Simulation summary

## LiBaMgGaS$_{4}$ [I$\bar{4}$]
TASK results
calculated energy band gap: 4.4 eV

## ordered Sn$_{0.5}$Ge$_{0.5}$O$_{2}$ [Cmmm], temperature: 300
HSE06 hybrid DFT results
BTE-predicted c-direction phonon thermal conductivity κ$_{ph}$ at 300 K in HSE06: 40.22 W/mK

## LiFeInWO$_{6}$ [P1]
r2SCAN+U results
average volume per atom: 11 Å^3/atom

## Sc$_{4}$NbV$_{3}$Ir$_{8}$Sb$_{8}$ [P$\bar{4}$]
Meep, on r2SCAN with the gap of HSE06 results
wire-grid PER at 365 nm: 58.6 dB
wire-grid polarizer transmittance at 365 nm: 58 %

## PON [Cc], (100) face
r2SCAN meta-GGA results
surface energy: 1.3 J m⁻²

## HgGa$_{2}$Si$_{2}$Se$_{2}$ [R$\bar{3}$m]
TASK results
calculated E$_{g}$,dir^TASK − E$_{g}$,fund^TASK: 0.06 eV

## CsSbAs [Fmmm]
r2SCAN+rVV10 results
average volume per atom: 45 Å^3/atom

## Na$_{2}$PtH$_{4}$ [I4/mmm]
r2SCAN meta-GGA results
total magnetic moment per atom: 0.0 Bohr magnetons per atom

## ordered Hg$_{0.5}$Zn$_{0.5}$As$_{2}$ [P4$_{1}$]
r2SCAN+rVV10 results
formation enthalpy: -0.1 eV per atom

## Zn2SiO4 [Pbca]
HSE06 hybrid DFT results
remark: without LO-TO splitting
highest Γ-point phonon frequency: 985 cm-1

## ZnTe [P6$_{4}$22]
r2SCAN+rVV10 results
average volume per atom: 25 Å^3/atom
experiment: ZnTe (F-43m): volume = 28.22 Å³/atom (diffraction)

## KBaAu$_{4}$ [P6/mmm], (10$\bar{1}$3) face
r2SCAN meta-GGA results
workfunction: 2.9 eV

## Cs$_{3}$BiSe$_{3}$ [P2$_{1}$3]
DD-r2SCANH with spin-orbit coupling results
DD-r2SCANH minimum direct gap minus fundamental gap: 0.00 eV

## NbHfBa2O6 [Fm-3m]
r2SCAN+rVV10 results
total magnetic moment per atom: 0.0 Bohr magnetons per atom

## ordered Ge$_{0.9}$Si$_{0.1}$ [R3m]
HSE06 hybrid DFT results
calculated energy band gap: 0.9 eV

## Ag$_{6}$PbSnGe$_{6}$Si$_{2}$P$_{12}$ [Cm]
HSE06 hybrid DFT results
calculated energy band gap: 0.7 eV

## Ba$_{5}$Sn$_{3}$ [I4/mcm]
r2SCAN meta-GGA results
average volume per atom: 44 Å^3/atom
experiment: volume = 42.66 Å³/atom (diffraction)

## ZnAl$_{2}$Ge [P4/mmm]
r2SCAN meta-GGA results
shear modulus: 15 GPa
Young's modulus (Y): 43 GPa

## VO(AsO$_{4}$) [P4/n]
r2SCAN+U results
remark: without LO-TO splitting
highest Γ-point phonon frequency: 1035 cm-1

## Ta$_{2}$Nb$_{4}$PtAl [Pmmm]
r2SCAN meta-GGA results
formation enthalpy: -0.4 eV per atom

## Sc$_{7}$Ti$_{2}$TaN$_{10}$ [P2/m]
r2SCAN meta-GGA results
total magnetic moment per atom: 0.0 Bohr magnetons per atom

## CoRuP$_{2}$ [Pmn2$_{1}$]
r2SCAN meta-GGA results
total magnetic moment per atom: 0.0 Bohr magnetons per atom

## Cu$_{3}$Al$_{13}$O$_{26}$H$_{10}$ [R$\bar{3}$m]
r2SCAN, for one domain at 0 K results
absolute value of the piezoelectric charge constant d$_{33}$ along the c axis: 23.7 pC/N

## V$_{4}$Mo$_{2}$O$_{15}$ [C2/m]
r2SCAN+U results
highest magnetic moment on any atom: 0.22 μ_B
volume magnetization μ$_{0M}$: 0.00 T
Fermi-level spin polarization magnitude: 0.00 %
energy of the lowest non-ferromagnetic order relative to the ferromagnetic state: -11 meV per magnetic atom